First-principles data

Formula  Symmetry  Method  Bulk modulus [GPa]  expt.
Fe1 La2 N5 Re1  No. 124  r²SCAN  221  -
B2 Ni3 Zn1  No. 12  r²SCAN  216  -
Bi1 Fe1 O3  No. 55  r2SCAN+U  98  Bi1 Fe1 O3 (R3c): bulk modulus 100 GPa (powder, synchrotron XRD in a diamond anvil cell at room temperature)
In1 Mg1 Tm1  No. 189  PBE  56  -